Simulation summary

* orthorhombic Ti2VMoN2 (No. 44), [010] axis strained uniaxially by -1%: DFT (PBEsol) atomic volume 11.7 Å^3/atom
* ZnZr2 (I4/mmm): RPBE atomic volume 21.0 Å^3/atom
* cubic GeS (No. 225), at 2 gigapascals: DFT (PBEsol) atomic volume 18.4 Å^3/atom [lab value: GeS (Pnma) at ambient pressure: volume = 20.48 Å³/atom (diffraction)]
* cubic ordered Mg0.75Zn0.25Te (No. 215), biaxially strained by -2% in the (111) plane: PET-OMat-S+D3(BJ) (machine-learned potential) atomic volume 31.1 Å^3/atom